## B33 HfNi (Cmcm)
r2SCAN meta-GGA results
E_f: -0.50 eV per atom
observed: formation enthalpy -96.7 kJ/mol (by direct synthesis calorimetry)

## distrontium divanadate (Cmc21)
r2SCAN meta-GGA results
E_f: -2.94 eV per atom